Calculated properties

formula; space group; case; measured; method; remark; result
La2MnO4; I4/mmm; -; -; r²SCAN; doubtful: it includes the strain energy of another functional's geometry; enthalpy of formation -3.1 eV atom⁻¹
ScHf2N3; P-3m1; -; -; HSE03; -; calculated E_gap 0.0 eV
BaAg2; Imma; in the BaZn2 lattice; -; r²SCAN; -; "average DOS within approximately ±0.4 eV of the Fermi level 0.438 states/eV per atom; arithmetic mean of the Voigt and Reuss shear moduli 17.10 GPa; modulus of elasticity (Hill average) 46.46 GPa; Poisson's ratio νH in the Hill approximation 0.359; polycrystalline longitudinal sound velocity 3.198 km/s; aggregate shear-wave velocity VS 1.501 km/s"
cubic antiperovskite Ba3SnO; -; under uniaxial strain of +3% in the [001] direction; -; PBEsol; -; "strain energy 5.213 meV/atom; axial stress under uniaxial loading (tensile positive) 1.824 GPa"
CaGeTe2; P4/mmm; -; -; PBEsol; -; "elastic stiffness constant C44 14.89 GPa; Poisson's ratio νH in the Hill approximation 0.250; polycrystalline longitudinal sound velocity 3.977 km/s; aggregate shear-wave velocity VS 2.295 km/s; Debye temperature from elastic constants 247.5 K"
Na2CdPb; Cmcm; -; Na2CdPb (F-43m): volume 25.22 Å³/atom (diffraction); PET-MAD-S 1.6 (machine-learned potential); -; mean atomic volume 29 Å^3/atom
MgTaCo2; Fm-3m; in the MgTaIr2 lattice; -; MN12-SX; -; "average DOS within approximately ±0.2 eV of the Fermi level 0.511 states/eV per atom; electron spin polarization in an energy window around EF 10.33 %; maximum atom-resolved spin moment 1.740 μ_B"
Mg2ZnAl; P1; -; -; r2SCAN-L; doubtful: it includes the strain energy of another functional's geometry; enthalpy of formation 0.0 eV atom⁻¹
L12 TiPd3; Pm-3m; -1% biaxial strain in the (111) plane; -; optPBE-vdW; -; "average DOS within approximately ±0.2 eV of the Fermi level 0.659 states/eV per atom; average vF 1.988 10⁵ m/s; strain energy 3.578 meV/atom; average in-plane stress (tensile positive) -3.760 GPa"
La2CdZnP2O2; P-4m2; -; -; sX-LDA; -; calculated E_gap 1.5 eV
Mg3PN3; P63/mmc; 1.5 GPa; -; HSE06; -; calculated E_gap 0.0 eV
BaIrRhO6; P-31m; -; -; r²SCAN; -; magnetic moment per atom 0.0 Bohr magnetons per atom
Ir2CuAl4; R-3m; biaxially strained by +1.5% in the (0001) plane; -; r²SCAN; -; mean atomic volume 15 Å^3/atom
GeSi5; P2/c; biaxially strained by +2% in the (001) plane; -; GFN1-xTB (tight binding); doubtful: the gap is so narrow that the bands may be inverted; orientationally averaged effective hole mass (harmonic average) 0.309 m₀
SiO2; P212121; biaxially strained by -1% in the (010) plane; unstrained SiO2 (P3121): volume 12.58 Å³/atom (diffraction); PET-OMAD-S (machine-learned potential); -; mean atomic volume 15 Å^3/atom
Mn3WO6; R-3; -0.5% uniaxial strain along [11-20]; unstrained Mn3WO6 (R-3): volume 11.96 Å³/atom (diffraction); r²SCAN; not the ground state; mean atomic volume 12 Å^3/atom